## Ag2CuAl (space group P3m1), +1.6% uniaxial strain along [11-20], other dimensions held
EAM (force field) results
ΔE vs. the undeformed cell: 1.966 meV/atom
stress along the uniaxial loading direction (positive for tension): 2.397 GPa

## BaNiSnTe4 (space group I-4), +1.5% biaxial strain in the (001) plane
PBE results
electronic density of states near the Fermi level (within about 0.2 eV): 0.411 states/eV per atom
ΔE vs. the undeformed cell: 1.511 meV/atom
direction-averaged in-plane stress σip (positive for tension): 0.551 GPa

## InNbS4 (space group R-3m)
optB88-vdW results
E_form: -0.75 eV/atom

## YAlN2 (space group P3m1)
HSE06+D3(BJ) results
theoretical electronic band gap: 2.98 eV

## fcc Fe (space group Fm-3m)
r2SCAN results
remark: not the ground state; doubtful
cell volume per atom: 12.3 A^3/atom
measured: volume = 11.89 Å³/atom (diffraction)

## ordered W0.25Mo0.75S2 (space group Pmm2)
r2SCAN+rVV10 results
cell volume per atom: 18.1 A^3/atom

## ordered Zr0.5Hf0.5O2 (space group P-4m2)
PET-OMat-S (machine-learned potential) results
minimum optical phonon frequency ω_min at the Γ point (imaginary modes negative): 72.95 cm-1

## Fe3TlTe3 (space group P6_3/m)
LDA results
net magnetic moment μ: 0.88 μB per atom